Simulation summary

Q: What does r²SCANh+SOC give for AgZnSbO4 [I-4, tetragonal]?
A: The computed smallest direct gap is 1.859 eV.

Q: What does HSE06 hybrid DFT give for CsKHgTe [F-43m]?
A: The computed smallest direct gap is 2.649 eV.

Task: estimate the GGA-PBEsol result for BeH2 (beryllium dihydride) [I-42d, tetragonal] (under uniaxial strain of -3.6% in the [100] direction).
Answer: computed smallest direct gap 5.197 eV

Task: estimate the HISS result for Ca2SnO4 [Pbam] (+3% biaxial strain in the (001) plane, other dimensions held).
Answer: computed smallest direct gap 5.370 eV, energy relative to the unstrained cell 22.05 meV/atom and mean in-plane stress, positive in tension 8.523 GPa
In experiments on unstrained Ca2SnO4 (Pbam), the band gap is 5.05 eV.

Task: estimate the HSE06 hybrid DFT result for ordered YSc0.5In0.5N2 [Cmmm, orthorhombic] (biaxially strained by +2.4% in the (001) plane).
Answer: computed smallest direct gap 1.746 eV

Q: What does HSE06 hybrid DFT give for RbPBr6 [C2/m, monoclinic] (biaxially strained by +1.5% in the (001) plane)?
A: The computed smallest direct gap is 1.739 eV, the energy relative to the unstrained cell is 0.291 meV/atom and the mean in-plane stress, positive in tension is 0.071 GPa.

Task: estimate the GGA-PBEsol result for scheelite-type LuVO4 [I41/a].
Answer: computed smallest direct gap 2.502 eV
Measurements on LuVO4 (I41/amd) find a band gap of 3.87 eV (luminescence excitation spectra).

Q: What does LAK give for ordered ZnSiP0.5Sb1.5 [C2, monoclinic]?
A: The computed smallest direct gap is 1.244 eV.